When SnPbMg$_{2}$Se$_{2}$Te$_{2}$ (space group No. 156) (-3% biaxial strain in the (0001) plane, other dimensions held) is calculated with HSE, the calculated bandgap energy is 1.25 eV.

We ran GGA-PBEsol on MgPd6Al (space group P4/mmm) and found that its bulk modulus B is 168 GPa.

We ran optB88-vdW on C$_{2}$CuN$_{2}$Se$_{2}$ (space group No. 12) (at 2 GPa) and found that its calculated bandgap energy is 0.00 eV.

When TiMo3S2Se4Te2 (space group P3m1) is calculated with rev-vdW-DF2, the magnetic moment per atom is 0.02 Bohr magnetons per atom.

When alpha-B$_{2}$O$_{3}$ (+1.5% uniaxial strain along [0001]) is calculated with GGA-PBEsol, the total energy per atom referenced to zero strain is 0.056 meV per atom and the longitudinal stress in uniaxial tension (+) or compression (−) is 0.706 GPa.

We ran GGA-PBEsol on BaCu3O4 (space group Cmmm) (+0.75% uniaxial strain along [001]) and found that its near-Fermi-level density of states (DOS, window half-width ≈ 0.2 eV) is 0.338 states/eV per atom, its spin polarization ratio near the Fermi energy is 1.53 % and its longitudinal stress in uniaxial tension (+) or compression (−) is 0.441 GPa.

When L12 Ni$_{3}$Sn (+0.5% biaxial strain in the (001) plane) is calculated with HSE, the calculated bandgap energy is 0.00 eV. In experiments on unstrained Ni3Sn (P63/mmc), the band gap is 0 eV (metallic, no gap).

When TiRhCoTl (space group No. 119) (on the lattice of TiRhCoCd) is calculated with WC, the magnetic moment per atom is 0.23 Bohr magnetons per atom.

When Hf$_{3}$VC$_{3}$N (space group No. 160) is calculated with PBEsol+DMFT, the maximum dynamically screened moment of a d shell in the paramagnetic state is 0.158 Bohr magnetons, the maximum instantaneous local moment of a d shell is 1.763 Bohr magnetons and the mass enhancement factor is 1.172.

We ran rVV10 on CCl$_{3}$F$_{3}$Si (space group No. 12) (at 3 GPa) and found that its hole effective mass (harmonic mean over directions) is 1.988 m0.

We ran HSEsol on BeCd$_{6}$Te$_{7}$ (space group No. 146) (on the lattice of BeHg6Te7) and found that its calculated E$_{g}$ (direct) is 1.744 eV.

When SnGe4S5 (space group Immm) is calculated with r²SCAN, the E$_{f}$ is -0.18 eV per atom.